DFT results

Compound, Space group, Method, Result, measured
Nb4SiBi2, I4/mcm, DFT-r2SCAN, absorption cross section per unit volume of a small sphere in water from 400 to 700 nm 11 μm²/μm³; absorption cross section per unit volume of a small sphere in water from 700 to 1350 nm 4.3 μm²/μm³, -
Pd8Zn2Bi, C2/m, DFT-r2SCAN, Vzz(Zn) -1.64 ×10²¹ V/m²; η of the EFG at Zn 0.70; Zn quadrupolar coupling constant CQ (absolute value) 4.84 MHz; highest ν_NQR(Zn) 1.35 MHz; Vzz(Bi) -25.6 ×10²¹ V/m²; η of the EFG at Bi 0.15, -
NbO2Br, Pnma, r2SCAN + spin-orbit coupling, spin-splitting energy ΔE (VB) 0.00 meV; k-linear spin-splitting coefficient of the valence band 0.00 eV Å; spin-orbit-induced spin splitting in the conduction band 0.00 meV; conduction band spin splitting parameter αc 0.00 eV Å, -
C6H6O4, P21/m, r2SCAN+rVV10, C–H nearest-neighbor distance 1.09 Å; C–O nearest-neighbor distance 1.19 Å; C–C nearest-neighbor distance 1.48 Å, -
HfAu4Ga, Cmmm, DFT-r2SCAN, average volume per atom 18 A^3/atom, -
BaSrPdAg, Amm2, DFT-r2SCAN, Pd–Ag nearest-neighbor distance 2.87 Å; Sr–Ag nearest-neighbor distance 3.25 Å; Ba–Pd nearest-neighbor distance 3.37 Å, -
PtSi4P4, P1, DFT-r2SCAN, second-order elastic constant C24 31.6 GPa; second-order elastic constant C25 -12.2 GPa; second-order elastic constant C26 -16.7 GPa; second-order elastic constant C34 -4.2 GPa; second-order elastic constant C35 30.4 GPa; second-order elastic constant C36 8.4 GPa, -
CsCaI2Cl, P4/mmm, r2SCAN+rVV10, E_f -2.1 eV per atom, -
Li2MgRhO4, P2/m, DFT-r2SCAN, "free-carrier plasma frequency 1.36 eV; root-mean-square Fermi velocity 1.24 ×10⁵ m/s; ρ0 × λ 35.2 ×10⁻¹⁶ Ω m²; ωp,min 0.63 eV; ħω_p (max) 1.64 eV; ρλ along the most favorable axis 23.1 ×10⁻¹⁶ Ω m²", -
Cs2MnBr5, P4/mmm, DFT-HSE06, calculated smallest direct gap 1.49 eV, -
Gd2MoO6, I-42m, DFT-HSE06, calculated smallest direct gap 5.20 eV, "Gd2MoO6 (C2/c): band gap = 3.28 eV (powder, absorption edge from reflection spectrum)"
AcNpHfO6, P-31c, r2SCAN+U, Vzz(O) 0.88 ×10²¹ V/m²; η of the EFG at O 0.48; O quadrupolar coupling constant CQ (absolute value) 0.543 MHz; highest ν_NQR(O) 0.156 MHz, -